Compound & Space group & Case & measured & Method & Result \\
\hline
rock-salt KBr & - & at 4 gigapascals & KBr (Fm-3m) at ambient pressure: volume = 35.69 Å³/atom (diffraction) & PBE+D3(BJ) & volume 29.9 Å³/atom \\
V$_{4}$BeCdO$_{8}$ & F$\bar{4}$3m & - & - & LDA & net moment 0.14 μB/atom \\
TaW$_{3}$ & P2/m & - & - & PBE & volume 16.6 Å³/atom \\
ZrW$_{4}$N$_{5}$ & I4/m & at 3 gigapascals & - & r2SCAN & density of states within about 0.2 eV of the Fermi level 0.327 states/eV per atom \\
VNa$_{3}$O$_{4}$ & I$\bar{4}$2m & (001) in-plane biaxial strain of +2.4%, no out-of-plane cell relaxation & - & SevenNet-l3i5 (machine-learned potential) & energy relative to the unstrained cell 5.043 meV/atom; mean in-plane stress, positive in tension 2.053 GPa \\
elpasolite Cs2LiYCl6 & Fm-3m & - & - & PBEsol & mean electron mass 1.22 m_e \\
Ag$_{5}$PS$_{4}$Cl$_{2}$ & Amm2 & (010) in-plane biaxial strain of +1.6%, no out-of-plane cell relaxation & - & PBE & lowest optical phonon at the zone centre (negative if imaginary) 18.84 cm⁻¹; mean electronic relative permittivity 6.096; long-wavelength refractive index (mean over directions) 2.469 \\
ZrTi$_{2}$C$_{3}$ & I4/mmm & - & - & PET-MAD-S 1.6 (machine-learned potential) & energy of formation -0.97 eV/atom \\